compound	space group	functional	result	expt.
hexagonal ThRhGa	P-62m	r2SCAN	net magnetic moment 0.00 μB per atom	-
SrSn2P2	R-3m	r²SCAN+rVV10	volume 25.8 Å³ per atom	-
monoclinic Zr2TiC2(001) surface	C2/m	r2SCAN	work function 2.86 eV	-
wurtzstannite Cu2ZnSiSe4	-	r2SCAN	density 5.27 g/cm³; energy above competing phases 4 meV/atom; cohesive energy 3.49 eV/atom	density 5.22 g/cm³ (orthorhombic)
rhombohedral Li4CdO3(0001) surface	R-3m	r2SCAN	surface energy 0.64 J/m²	-
hexagonal YGa2	P6/mmm	PBEsol	shear modulus 60 GPa; Young's modulus 144 GPa	-
AgPS	Pnma	the study of doping limits (r²SCAN, against HSE06's band edges)	n-type doping limit below the conduction-band bottom 0.061 eV; p-type doping limit above the valence-band top -0.71 eV	-
orthorhombic Zn2TaN3	Cmc2_1	HSE06	calculated least direct gap 3.67 eV; calculated band gap with spin-orbit coupling 3.58 eV; density 7.71 g/cm³; energy above competing phases -66 meV/atom	Zn2TaN3 (alloy, P63mc): band gap 2.4 eV (film, UV-Vis absorption)